DFT results

formula & symmetry & case & method & result & measured \\
\hline
iridium (Ir) & - & under an applied pressure of 12 GPa & TPSS & density of states within about 0.2 eV of the Fermi energy 0.862 states/eV per atom; average Fermi velocity 8.269 10⁵ m/s & - \\
calcium scandium zirconium oxide CaSc$_{2}$ZrO$_{6}$ & P2$_{1}$/c & - & DFT (PBEsol) & density ρ 4.188 g/cc; average distance from each atom to its closest neighbor 2.056 Å; lattice parameter a 8.888 Å; lattice parameter b 5.141 Å; lattice constant c 5.507 Å; ∠(a, c) of the conventional cell 91.69 degrees & - \\
zirconium vanadium ruthenium silicide Zr$_{2}$VRu$_{3}$Si$_{3}$ & Amm2 & +2% (001) biaxial strain & rSCAN & magnetic moment per atom 0.19 μ_B/atom & - \\
α-Zr & P63/mmc & +3% biaxial strain in the (10-10) plane & r2SCAN meta-GGA & cell volume per atom 24.4 Å3/atom & unstrained Zr (P63/mmc): volume 23.28 Å³/atom (diffraction) \\